DFT results

trigonal HgMg2As2 (P3m1) | r2SCAN (remark: doubtful: the gap is so narrow that the bands may be inverted) | hole mass (harmonic mean over directions): 0.222 m_e
monoclinic HfRbCsF4Br2 (P2/m), superlattice period 2 + 2 | PBEsol (remark: doubtful) | hole mass (harmonic mean over directions): 4.585 m_e
orthorhombic MgAsP (C222), superlattice period 2 + 2 | SG4 | hole mass (harmonic mean over directions): 0.262 m_e | shear modulus (Hill average): 16.19 GPa | Young's modulus (Hill average): 43.37 GPa | Poisson's ratio (Hill average): 0.340 | longitudinal speed of sound in a polycrystal: 4.525 km/s | transverse speed of sound in a polycrystal: 2.229 km/s
monoclinic GaAlCuAgSe2Te2 (P2), superlattice period 2 + 2 | PBEsol | hole mass (harmonic mean over directions): 0.207 m_e
orthorhombic ZnCdCa2Se4 (Pmm2) | SOGGA | hole mass (harmonic mean over directions): 1.310 m_e
rhombohedral SnHfZn2O6 (R3), superlattice period 2 + 2 | optB88-vdW | hole mass (harmonic mean over directions): 2.983 m_e
rock-salt CaO (Fm-3m) | PBEsol | hole mass (harmonic mean over directions): 0.816 m_e | shear modulus (Hill average): 80.17 GPa | Young's modulus (Hill average): 195.4 GPa | elastic constant C11: 230.0 GPa | elastic constant C12: 58.81 GPa | elastic constant C44: 76.74 GPa [experiment: shear modulus 81.2 GPa (cubic), Young's modulus 200 GPa (ceramic), C11 226.2 GPa (298 K, quoted from Dragoo and Spain), C12 62 GPa, C44 80.6 GPa (lime, single crystal, 298 K)]
triclinic In2SeSH2 (P1), superlattice period 1 + 1 | MS0 | hole mass (harmonic mean over directions): 2.897 m_e
trigonal CdMnCs2Br6 (P-3m1), superlattice period 1 + 1 | r2SCAN (remark: doubtful) | hole mass (harmonic mean over directions): 1.702 m_e
trigonal K6OSeS (P-3m1), superlattice period 2 + 2 | r2SCAN (remark: doubtful) | hole mass (harmonic mean over directions): 2.252 m_e
tetragonal Cu2KRbC4 (P-4m2), superlattice period 1 + 1 | r2SCAN (remark: doubtful) | hole mass (harmonic mean over directions): 1.103 m_e
tetragonal TiS2 (titanium(IV) sulfide) (I-42d) | GLLB-SC (remark: doubtful) | hole mass (harmonic mean over directions): 2.332 m_e
monoclinic PNBrCl (Cm), superlattice period 1 + 1 | GLLB-SC | hole mass (harmonic mean over directions): 2.822 m_e
ZrSnO4 (Cmmm), 1 + 1 superlattice | r2SCAN | hole mass (harmonic mean over directions): 1.713 m_e
stannite copper cadmium germanium sulfide | r2SCAN | hole mass (harmonic mean over directions): 0.361 m_e
CsKRbAu3As2 (R3m), 1 + 1 superlattice | r2SCAN | hole mass (harmonic mean over directions): 0.590 m_e
orthorhombic ordered InBr0.5Cl0.5 (Pmmn), superlattice period 2 + 2 | r2SCAN (remark: doubtful) | hole mass (harmonic mean over directions): 0.274 m_e
rhombohedral SrAsH (R3m) | HSE06 | hole mass (harmonic mean over directions): 0.273 m_e
YBiO3 (P3m1), 1 + 1 superlattice | MS1 | hole mass (harmonic mean over directions): 0.622 m_e
rhombohedral AcHFI (R3m) | r2SCAN+D3(BJ) | hole mass (harmonic mean over directions): 0.925 m_e
rhombohedral NbSeSH (R3m), superlattice period 1 + 1 | rev-vdW-DF2 | hole mass (harmonic mean over directions): 1.098 m_e | shear modulus (Hill average): 38.29 GPa | Young's modulus (Hill average): 94.39 GPa | elastic constant C11: 220.2 GPa | elastic constant C12: 64.41 GPa | elastic constant C13: 12.87 GPa
trigonal ZnSnTeSe (P3m1) | r2SCAN+rVV10 | hole mass (harmonic mean over directions): 0.423 m_e
Li2MnBr2Cl2 (Pmm2), 2 + 2 superlattice | PBEsol | hole mass (harmonic mean over directions): 2.047 m_e | shear modulus (Hill average): 14.26 GPa | Young's modulus (Hill average): 35.73 GPa | largest spin moment on one atom: 4.406 μB | magnetocrystalline anisotropy (positive for an easy axis): -0.010 meV/atom | magnetocrystalline anisotropy per volume (positive for an easy axis): -0.075 MJ/m³
rhombohedral Pd2Lu2Li2SiGe (R3m), superlattice period 2 + 2 | HSE06 | hole mass (harmonic mean over directions): 0.191 m_e
monoclinic PbZrCa2O6 (C2/m) | r2SCAN (remark: doubtful: two programs disagree under PBEsol) | hole mass (harmonic mean over directions): 1.533 m_e
monoclinic Cd2Zn2Mg2S4TeSe (Cm), superlattice period 2 + 2 | r2SCAN | hole mass (harmonic mean over directions): 0.417 m_e
CuAgC4N6 (Amm2), 2 + 2 superlattice | EV93 (remark: doubtful) | hole mass (harmonic mean over directions): 5.032 m_e
monoclinic Ga4Co4CaSr (P2/c), superlattice period 2 + 2 | HSE06 (remark: doubtful) | hole mass (harmonic mean over directions): 0.262 m_e
triclinic GaAl2InAsPSb2 (P1), superlattice period 1 + 1 | EV93 | hole mass (harmonic mean over directions): 0.199 m_e
monoclinic KCsCAs2 (Cm), superlattice period 3 + 3 | r2SCAN+D3(BJ) (remark: doubtful) | hole mass (harmonic mean over directions): 1.122 m_e
Sr2Li2BiSbTe6 (Pm), 1 + 1 superlattice | PBEsol | hole mass (harmonic mean over directions): 0.537 m_e
Cs2AuCuSe2 (C2/m) | SOGGA (remark: doubtful) | hole mass (harmonic mean over directions): 0.443 m_e